Computed values

According to rev-vdW-DF2, CdCl2-type nickel(II) chloride in R-3m, #166 (at 3 GPa) has a cell volume per atom of 18.0 Å3/atom. When NiCl2 (R-3m) at ambient pressure is measured, the volume is 20.31 Å³/atom (diffraction). According to MACE-MPA-0 (machine-learned potential), monoclinic La8N4S3Se3 in Pm, #6 has a cell volume per atom of 25.7 Å3/atom.